According to WC, Y2O3 (space group R-3c) has a computed largest energy gap near the Fermi level of 4.394 eV and a computed energy separation between the highest filled and lowest empty states of 4.394 eV. In experiments on Y2O3 (Ia-3), the band gap is 5.5 eV.
At the HSE06@PBE level, Ge1 La1 O5 Y1 (space group Pc) shows a computed largest energy gap near the Fermi level of 5.557 eV and a computed energy separation between the highest filled and lowest empty states of 5.557 eV.
At the hybrid DFT (HSE06) level, Br1 Cr1 Li1 P1 (space group P3m1) shows a computed largest energy gap near the Fermi level of 1.231 eV, a computed energy separation between the highest filled and lowest empty states of 1.231 eV and a maximum site-projected spin moment of 3.267 μB.
At the DFT (PBE) level, Ge$_{Al}$ (site 3 of 4) in ordered AlP$_{0.75}$As$_{0.25}$ (space group R3m) (sublattice concentration 1/16) (remark: doubtful) shows a computed largest energy gap near the Fermi level of 0.581 eV.
At the DFT (PBEsol) level, Va$_{W}$[0] in Li2 O6 Sn1 W1 (space group R3) (40-atom supercell) shows a computed largest energy gap near the Fermi level of 1.939 eV.
At the DFT (PBE) level, Al2 In1 O6 Sc1 (space group P$\bar{3}$m1) shows a computed largest energy gap near the Fermi level of 2.975 eV and a computed energy separation between the highest filled and lowest empty states of 2.975 eV.
At the DFT (PBE) level, Ba substituting for Rb (site 1 of 2) in Rb2CaSnCl6 (space group R3) (1 in 6) shows a computed largest energy gap near the Fermi level of 2.539 eV and a computed energy separation between the highest filled and lowest empty states of 0.980 eV.
At the revPBE level, Va$_{In}$[0] in Ge1 In2 O7 Si1 (space group Cm) (33-atom supercell) shows a computed largest energy gap near the Fermi level of 2.260 eV and a computed energy separation between the highest filled and lowest empty states of 0.000 eV.
At the DFT (PBE) level, Se$_{Cl}$ in Bi2 Cl1 Lu1 O4 (space group P4/mmm) (sublattice concentration 1/4) shows a computed largest energy gap near the Fermi level of 1.024 eV and a computed energy separation between the highest filled and lowest empty states of 0.000 eV.
According to HSE06@PBE, a neutral C vacancy (site 3 of 3) in Pb2Si3C5 (space group C2) (30-atom cell) has a computed largest energy gap near the Fermi level of 0.851 eV and a computed energy separation between the highest filled and lowest empty states of 0.479 eV.
According to hybrid DFT (HSE06), Va$_{As}$[0] (site 1 of 4) in ordered GaP$_{0.2}$As$_{0.8}$ (space group Cm) (30-atom supercell) has a computed largest energy gap near the Fermi level of 0.829 eV and a computed energy separation between the highest filled and lowest empty states of 0.000 eV. When undoped GaP0.2As0.8 (alloy, F-43m) is measured, the band gap is 1.62 eV (300 K).
At the PBEsol0 level, P$_{Ga}$[0] in Al2 As2 Ga1 P1 (space group Cm) (36-atom supercell) (remark: doubtful) shows a computed largest energy gap near the Fermi level of 1.160 eV.
According to B3LYP, As$_{Sb}$[0] in As2 In4 P1 Sb1 (space group P3m1) (32-atom supercell) has a computed largest energy gap near the Fermi level of 0.533 eV and a computed energy separation between the highest filled and lowest empty states of 0.533 eV.
At the DFT (r2SCAN) level, Va$_{P}$[0] in wurtzite AlP (space group P6$_{3}$mc) (36-atom supercell) (remark: doubtful) shows a computed largest energy gap near the Fermi level of 1.341 eV. Experiment gives undoped AlP (cubic, F-43m) a band gap of 2.42 eV.
At the DFT (PBEsol) level, Sb$_{Te}$ in rock-salt BaTe (sublattice concentration 1/16) shows a computed largest energy gap near the Fermi level of 1.077 eV and a computed energy separation between the highest filled and lowest empty states of 0.000 eV.
At the optB86b-vdW level, a sheet of SnSb2S2Te2 (under -0.5% of biaxial strain in its plane) shows a computed largest energy gap near the Fermi level of 0.423 eV and a computed energy separation between the highest filled and lowest empty states of 0.423 eV.